Simulation summary

In experiments on TiSi2 (orthorhombic, Fddd), the formation enthalpy is -42.9 kcal/mol. According to PBE, C49 TiSi2 (Cmcm) (remark: doubtful: it includes the strain energy of another functional's geometry) has a formation energy of -0.55 eV per atom. In experiments on MgMoO4 (C2/m), the formation enthalpy is -335.5 kcal/mol (298 K). According to LDA, magnesium molybdate (I41/amd, tetragonal) (remark: doubtful: it includes the strain energy of another functional's geometry) has a formation energy of -2.55 eV per atom. At the r2SCAN+D3(BJ) level, AlB7As8 (Pmm2, orthorhombic) shows a formation energy of 0.36 eV per atom. In the lab, CsPbI3 (Pnma) shows a formation enthalpy of -1.117 eV/atom (solution calorimetry in DMSO). At the PET-MAD-S 1.6+D3(BJ) (machine-learned potential) level, alpha-CsPbI3 (Pm-3m) shows a formation energy of -1.38 eV per atom. At the MACE-MPA-0 (machine-learned potential) level, LiGaS2 (P3m1) shows a formation energy of -0.92 eV per atom. According to PET-OMat-S (machine-learned potential), MoCo (Pm-3m, cubic) has a formation energy of 0.28 eV per atom. At the r2SCAN level, ScInGa2O6 (P-3m1) shows a formation energy of -2.47 eV per atom. At the PBE+U level, Mn4BiB3O10 (Cm, monoclinic) shows a formation energy of -2.34 eV per atom. At the rev-vdW-DF2 level, PbGe5C2 (P3m1, trigonal) shows a formation energy of 1.12 eV per atom. At the WC level, yttrium scandate (R3c, rhombohedral) (remark: doubtful: it includes the strain energy of another functional's geometry) shows a formation energy of -3.64 eV per atom. At the PET-OMAD-S (machine-learned potential) level, MgCu2-type SrAl2 (Fd-3m) shows a formation energy of -0.27 eV per atom. In the lab, TiCu (P4/nmm) shows a formation enthalpy of -19.2 kJ/mol (powder, high-temperature calorimetry). According to SCAN, TiCu (P-6m2, hexagonal) (remark: doubtful: it includes the strain energy of another functional's geometry) has a formation energy of 0.12 eV per atom. At the rev-vdW-DF2 level, ReMoSe4 (P-6m2) shows a formation energy of -0.38 eV per atom. At the PBEsol level, ordered Sn1.5Ge3.5C (Cm, monoclinic) shows a formation energy of 0.47 eV per atom. At the PBEsol level, SnSi5 (I-4m2, tetragonal) shows a formation energy of 0.09 eV per atom. According to r2SCAN, AuBiTe2 (P3m1, trigonal) (remark: doubtful: it includes the strain energy of another functional's geometry) has a formation energy of 0.02 eV per atom. According to vdW-DF-cx, Sc3B5N8 (Pmm2, orthorhombic) (remark: doubtful: it includes the strain energy of another functional's geometry) has a formation energy of -1.04 eV per atom. At the PET-OMAD-S (machine-learned potential) level, ordered Ba0.5Sr0.5Pd2Sb2 (C2/m, monoclinic) shows a formation energy of -0.79 eV per atom. At the PET-OMAD-S (machine-learned potential) level, Y3Sc2InAs6 (P3m1, trigonal) shows a formation energy of -1.22 eV per atom. In experiments on BaH2 (Pnma), the formation enthalpy is -0.591 eV/atom (298 K). At the MACE-MPA-0+D3(BJ) (machine-learned potential) level, BaH2 (Pnma) shows a formation energy of -0.63 eV per atom. At the PBE level, TmCr6Sn6 (Cmmm) shows a formation energy of 0.06 eV per atom. According to PBE+D3(BJ), ordered AlSe0.5S0.5 (R3m, rhombohedral) has a formation energy of -0.78 eV per atom. According to LDA, CoCu (P-6m2, hexagonal) (remark: doubtful: it includes the strain energy of another functional's geometry) has a formation energy of 0.17 eV per atom. According to PET-OMat-S (machine-learned potential), Pb5HgSe5Te (P3m1, trigonal) has a formation energy of -0.37 eV per atom.